{"formula": "Cs4Au2PBi", "sg": "Amm2", "xc": "DFT (LDA)", "heat of formation [eV/atom]": -0.52}
{"formula": "hexagonal CdNb₄C₂As", "sg": "P-6m2", "xc": "PET-OMAD-S (machine-learned potential)", "cell volume per atom [Å³ per atom]": 14.8}
{"formula": "Nb3Al", "sg": "P4/mmm", "xc": "r2SCAN-L", "heat of formation [eV/atom]": -0.19, "expt.": "Nb3Al (Pm-3n): formation enthalpy -77 kJ/mol (powder, 298 K, Knudsen effusion vapour pressure)"}
{"formula": "tetragonal Ta-V-Mn compound Ta₄VMn₅", "sg": "P4/mmm", "case": "+2% biaxial strain in the (001) plane", "xc": "optB88-vdW", "mean density of states in a window of roughly ±0.2 eV centred on EF [states/eV per atom]": 0.334}
{"formula": "hexagonal LaSH", "sg": "P-6m2", "xc": "MACE-MPA-0 (machine-learned potential)", "heat of formation [eV/atom]": -1.61}
{"formula": "orthorhombic ScHfAu₄Si₂ (scandium hafnium gold silicide)", "sg": "Amm2", "xc": "DFT-r2SCAN", "ΘD (elastic) [K]": 244.6}
{"formula": "orthorhombic Ni-Cu-Ru compound NiCu₃Ru₅", "sg": "Imm2", "case": "-0.5% biaxial strain in the (001) plane", "xc": "MACE-MPA-0 (machine-learned potential)", "cell volume per atom [Å³ per atom]": 12.8}
{"formula": "cubic FeBaO₃", "sg": "Pm-3m", "case": "+2.4% uniaxial strain along [111], other dimensions held", "xc": "DFT-r2SCAN", "mean density of states in a window of roughly ±0.2 eV centred on EF [states/eV per atom]": 0.137, "spin polarization near the Fermi level [%]": 71.12, "largest local spin magnetic moment μ_spin [Bohr magnetons]": 3.483, "energy relative to the unstrained structure [meV atom⁻¹]": 6.234, "uniaxial stress (tension positive) [GPa]": 7.143}
{"formula": "tetragonal Fe-Au-Ag compound FeAu₅Ag₂", "sg": "I4/mmm", "xc": "DFT-PBEsol", "second-order elastic constant C44 [GPa]": 54.28, "Hill-averaged Poisson ratio": 0.403, "polycrystalline P-wave velocity [km/s]": 3.550, "aggregate shear-wave velocity VS [km/s]": 1.434, "ΘD (elastic) [K]": 190.6}
{"formula": "PdNi3", "sg": "Imm2", "case": "spins alternating (100) planes", "xc": "DFT-r2SCAN", "remark": "doubtful: it includes the strain energy of another functional's geometry", "energy with respect to the ferromagnetically initialized state [meV per Ni atom]": 96.14}
{"formula": "cubic Fr₂PtF₆ (francium platinum fluoride)", "sg": "Fm-3m", "xc": "DFT-r2SCAN", "remark": "doubtful", "harmonic mean of the directional hole effective masses [m₀]": 5.790}
{"formula": "monoclinic SbAlPAs", "sg": "Cm", "xc": "PET-OMat-S+D3(BJ) (machine-learned potential)", "cell volume per atom [Å³ per atom]": 23.5}
{"formula": "hexagonal Ti-Mo-Co compound TiMoCo₆", "sg": "P-6m2", "case": "at 4 GPa", "xc": "DFT-PBEsol", "theoretical energy band gap [eV]": 0.00}
{"formula": "cubic CaSiO₃ perovskite", "sg": "Pm-3m", "case": "-1.5% uniaxial strain along [001]", "xc": "TASK", "electron effective mass [m₀]": 0.46}
{"formula": "Si", "sg": "P43212", "xc": "SCAN+rVV10", "cell volume per atom [Å³ per atom]": 18.0, "expt.": "Si (Fd-3m): volume 20.02 Å³/atom (298 K, diffraction)"}
{"formula": "Ti5Ta", "sg": "P-62m", "case": "+2.4% uniaxial strain along [0001]", "xc": "PBEsol+SOC", "theoretical energy band gap [eV]": 0.00}